When orthorhombic LuZnAl [#74] is calculated with DFT (PBE), the volume is 19 Å³ per atom.
We ran r²SCAN+U on cubic SrY2O4 [#227] and found that its theoretical band gap is 4.3 eV. Experimentally, SrY2O4 (Pnma) has a band gap of 6.1 eV (vacuum-ultraviolet reflectance).
We ran PBE0 on tetragonal KBiF6 [#87] and found that its volume is 25 Å³ per atom. Experiment gives KBiF6 (P-4c2) a volume of 17.33 Å³/atom (diffraction).
When tetragonal Rb2MnPdF6 [#123] (element: Pd) is calculated with r²SCAN+U+V, the average linear-response Hubbard U (r2SCAN) is 5.08 eV and the average metal–ligand intersite Hubbard V from linear response (r2SCAN) is 1.52 eV.